Computed values

CrVO4-type titanium(III) phosphate by r2SCAN+U => atomic volume 11.3 Å3/atom [lab value: volume 11.09 Å³/atom (diffraction)]